DFT results

ordered Si0.5Ge2.5N4 (#6), +1.5% biaxial strain in the (001) plane, other dimensions held by LDA (remark: doubtful) => hole mass (harmonic mean over directions) 1.499 m_e, energy relative to the unstrained cell 7.314 meV/atom
ordered Hf0.75Zr0.25O2 (#38), -1.6% uniaxial strain along [010] by PBEsol => lattice constant a 3.596 Å, lattice constant b 7.006 Å, lattice constant c 10.30 Å, density 9.658 g/cm³, mean distance to the nearest neighbour 2.054 Å, shortest distance from Zr to its first shell of neighbours 2.055 Å
α-Ga2O3 (#167), -1.2% uniaxial strain along [11-20] by PBEsol => lattice constant a 5.009 Å, lattice constant c 13.49 Å, density 6.424 g/cm³, mean distance to the nearest neighbour 1.923 Å, shortest distance from O to its first shell of neighbours 1.921 Å, longest distance from O to its first shell of neighbours 2.092 Å [expt.: unstrained Ga2O3 (R-3c): a = 4.982, c = 13.433 Å (powder); unstrained Ga2O3 (α, corundum, R-3c): density 6.4666 g/cm³]
Pb2SnO4 (P42/mbc) by AM05 => electron effective mass 0.31 m_e